DFT results

In experiments on K2CuNbS4 (Fddd), the volume is 26.50 Å³/atom (diffraction).
Q: What does r2SCAN+rVV10 give for K2CuNbS4 [Fddd, No. 70]?
A: The average volume per atom is 25.6 A^3/atom.

Q: What does r2SCAN give for Y2TeO6 [P21/c, No. 14]?
A: The centroid of the Y-projected phonon DOS is 185 cm⁻¹, the centroid of the Te-projected phonon DOS is 264 cm⁻¹ and the centroid of the O-projected phonon DOS is 446 cm⁻¹.

Q: What does HSE06 with spin–orbit coupling give for electrons in Pt5InAs [P4/mmm]?
A: The thermoelectric power (TEP) at 600 K with doping of 1e+18 per cubic centimetre is -4 uV/K, the thermoelectric power (TEP) at 600 K with doping of 1e+19 per cubic centimetre is -4 uV/K, the thermoelectric power (TEP) at 600 K with doping of 1e+20 per cubic centimetre is -4 uV/K and the thermoelectric power (TEP) at 600 K with doping of 1e+21 per cubic centimetre is -11 uV/K.

Q: What does r2SCAN give for Li2O2 [P-6m2]?
A: The √⟨u_c²⟩ of Li at 298 K is 0.119 Å, the Li RMS displacement ⊥ c at 298 K is 0.112 Å, the √⟨u_c²⟩ of O at 298 K is 0.096 Å and the O RMS displacement ⊥ c at 298 K is 0.094 Å.

Q: What does r2SCAN give for IrP2O7 [P-1, No. 2] (absolute temperature 600 K)?
A: The phonon thermal conductivity is 3.3 W/m·K, the lattice thermal conductivity κl in the absence of isotopic disorder is 3.3 W/m·K, the phonon thermal conductivity κph in grains of size 100 nm is 2.6 W/m·K, the phonon thermal diffusivity is 1.2 mm²/s, the ρc_v is 2.80 MJ/(m³ K) and the heat-capacity-weighted anharmonic linewidth-to-frequency ratio in percent is 3.3.

Task: estimate the r2SCAN with spin–orbit coupling result for holes in Mg3ZnO4 [P4/mmm, No. 123].
Answer: thermoelectric power (TEP) at 900 K with doping of 1e+18 per cubic centimetre 702 uV/K, thermoelectric power (TEP) at 900 K with doping of 1e+19 per cubic centimetre 504 uV/K, thermoelectric power (TEP) at 900 K with doping of 1e+20 per cubic centimetre 306 uV/K and thermoelectric power (TEP) at 900 K with doping of 1e+21 per cubic centimetre 114 uV/K

Q: What does r2SCAN give for BaSi2 [P4332, No. 212] (remark: may be too low, without LO-TO splitting)?
A: The ω_max is 358 cm⁻¹.

Task: estimate the r2SCAN+U+rVV10 result for CrI3 [R-3, No. 148].
Answer: shortest Cr–I distance 2.74 Å